First-principles data

## CsO3Cl (#62)
PBEsol results
mean electron mass: 2.31 m_e

## BCT-ZnO
PBE results
remark: doubtful
static permittivity: 10
experiment: ZnO (P63mc): static permittivity 8.75

## GeS (#160), -4.5% (0001) biaxial strain
PBEsol results
volume: 18 Å³/atom
experiment: unstrained GeS (Pnma): volume 20.54 Å³/atom (diffraction)

## RhCu (Pm-3m), at 12 GPa
PBEsol results
density of states within about 0.2 eV of the Fermi level: 1.912 states/eV per atom
mean Fermi velocity: 2.798 10⁵ m/s

## NbW3S4Se4 (#156)
GFN1-xTB (tight binding) results
bulk modulus: 57 GPa

## Mo3ReS8 (#44), shear strain of +3.6% between the [001] and [010] directions
PBE+D3(BJ) results
theoretical band gap: 0.0 eV

## NbAs (#109)
LAK results
volume: 18 Å³/atom
experiment: volume 17.39 Å³/atom (diffraction)

## ordered ZnSe0.5Te0.5 (#156)
PBEsol results
bulk modulus: 56 GPa

## ordered Mg0.5CdHg0.5CaO3 (#8)
SevenNet-l3i5 (machine-learned potential) results
shear modulus (Hill average): 23.58 GPa
Young's modulus (Hill average): 65.06 GPa
Poisson's ratio (Hill average): 0.380
longitudinal speed of sound in a polycrystal: 4.709 km/s
transverse speed of sound in a polycrystal: 2.073 km/s
elastic Debye temperature: 277.8 K

## NbWIr6 (#187), +2% [0001] uniaxial strain
WC results
density of states within about 0.2 eV of the Fermi level: 0.472 states/eV per atom

## ZrMoN2 (#166)
PET-OMat-S (machine-learned potential) results
remark: without LO-TO splitting
top optical phonon: 551 cm-1

## InGaAsSb (Ima2)
PBEsol results
volume: 28 Å³/atom

## PtMoSe3Te (#156)
SCAN results
remark: doubtful: it includes the strain energy of another functional's geometry
energy of formation: -0.3 eV/atom

## RuIr3Si8 (C2/m)
PET-OMat-S (machine-learned potential) results
volume: 16 Å³/atom

## Ti4WC5 (#166), -1% [0001] uniaxial strain
rev-vdW-DF2 results
density of states within about 0.2 eV of the Fermi level: 0.256 states/eV per atom

## Heusler Rh2CuSn (Fm-3m)
PBEsol results
volume: 14 Å³/atom
experiment: volume 14.51 Å³/atom (diffraction)

## CdSn5S6 (#6)
r²SCAN+rVV10 results
mean electron mass: 0.37 m_e

## Ta2O5 (#65), -2% (100) biaxial strain
PBEsol results
remark: doubtful
mean electron mass: 0.39 m_e

## TiHf2NbSi8 (#25)
revTPSS results
theoretical band gap: 0.0 eV

## YGa6InN8 (#12), at 12 GPa
PBE results
lattice constant a: 9.554 Å
lattice constant b: 4.459 Å
lattice constant c: 8.776 Å
density: 7.341 g/cm³
mean distance to the nearest neighbour: 2.069 Å
mean distance from the Ga site to its 6 nearest neighbours: 2.168 Å

## Pb2RuTaO6 (Pmm2)
MACE-MPA-0 (machine-learned potential) results
volume: 14 Å³/atom

## In2Al3P5 (R3m)
PBE results
hole mass (harmonic mean over directions): 0.284 m_e

## ordered CuCl0.5I0.5 (#26)
GFN1-xTB (tight binding) results
bulk modulus: 55 GPa

## CSiGe (Cm)
r²SCAN+SOC results
remark: doubtful: it includes the strain energy of another functional's geometry
energy of formation: 0.4 eV/atom